Benchmark for Ba5Ga5Sn (P-6m2)

Lattice constant c: calculated: r²SCAN 10.9 Å | expt.: 10.86 Å (diffraction)
Lattice constant a: calculated: r²SCAN 5.999 Å | expt.: 5.995 Å (diffraction)